Task: estimate the SevenNet-0 (machine-learned potential) result for AuTi3La2Si4 (P-4m2).
Answer: V/N 19.8 A^3/atom

Q: What does DFT (PBEsol) give for Cu2FeWSb2 (P4mm) (+3% uniaxial strain along [110])?
A: The V/N is 16.1 A^3/atom.

Q: What does CHGNet 0.3.0 (machine-learned potential) give for ZrCaO2Se (Amm2) (remark: without LO-TO splitting)?
A: The highest optical phonon frequency at Γ is 511 1/cm.

Q: What does PBE+D3(BJ) give for gray selenium (Se)?
A: The V/N is 24.4 A^3/atom.
Experimentally, Se (P3221) has a volume of 26.10 Å³/atom (diffraction).

Task: estimate the PET-OMAD-S+D3(BJ) (machine-learned potential) result for MgCd2ZnTe4 (I-4).
Answer: formation enthalpy -0.40 eV per atom

Task: estimate the DFT (r2SCAN) result for Sr2ZrSnO6 (P4/mcc).
Answer: electron band mass 0.44 m₀

Task: estimate the DFT (PBE) result for a 2D form of InAgI2 (+1.6% uniaxial strain along a shortest lattice vector).
Answer: strain energy Es 0.404 meV per atom and uniaxial stress (tension positive) 0.201 N/m

Q: What does DFT (PBE) give for CsCl-type GaCo (-0.8% uniaxial strain along [111])?
A: The DOS near EF (about ±0.2 eV) is 0.621 states/eV per atom, the average Fermi velocity is 2.527 10⁵ m/s, the strain energy Es is 0.727 meV per atom and the longitudinal stress in uniaxial tension (+) or compression (−) is -2.249 GPa.

Q: What does DFT (PBE) give for AlGa6As3Sb4 (R3m)?
A: The V/N is 27.4 A^3/atom.

Q: What does WC give for NbTiCl6 (Fm-3m) (at 1 GPa)?
A: The DOS near EF (about ±0.2 eV) is 0.586 states/eV per atom.

Task: estimate the DFT (PBE) result for RuNi (P4/mmm).
Answer: formation enthalpy 0.15 eV per atom

Q: What does r2SCAN+D3(BJ) give for β-dilithium sulfate (P2_1/c) (-1.5% uniaxial strain along [010]) (remark: doubtful)?
A: The hole conductivity effective mass (directional harmonic mean) is 6.215 m₀.

Task: estimate the DFT (PBEsol) result for Si5CGe4 (R3m).
Answer: V/N 19.0 A^3/atom

Task: estimate the WC result for Hf2TiN3 (C2/m) (-3% uniaxial strain along [001]).
Answer: V/N 10.7 A^3/atom

Q: What does PET-OMat-S (machine-learned potential) give for ZnCdSeTe (R3m) (-1.2% biaxial strain in the (10-10) plane)?
A: The frequency of the lowest Γ-point optical mode (negative values denote imaginary frequencies) is 36.17 1/cm.

Q: What does SevenNet-0 (machine-learned potential) give for AgLuF4 (R-3m)?
A: The frequency of the lowest Γ-point optical mode (negative values denote imaginary frequencies) is 53.94 1/cm.